Computed values

ordered Ga0.5Al1.5Se3 (Cm) was studied in DFT-r2SCAN, where its calculated smallest direct gap equals 1.469 eV.

Measurements on unstrained WN (P-6m2) find a volume of 10.23 Å³/atom (diffraction). Within DFT-PBEsol, tungsten mononitride (P6_3mc) (biaxially strained by +4.5% in the (0001) plane) is found to have a volume of 12.2 Å³/atom.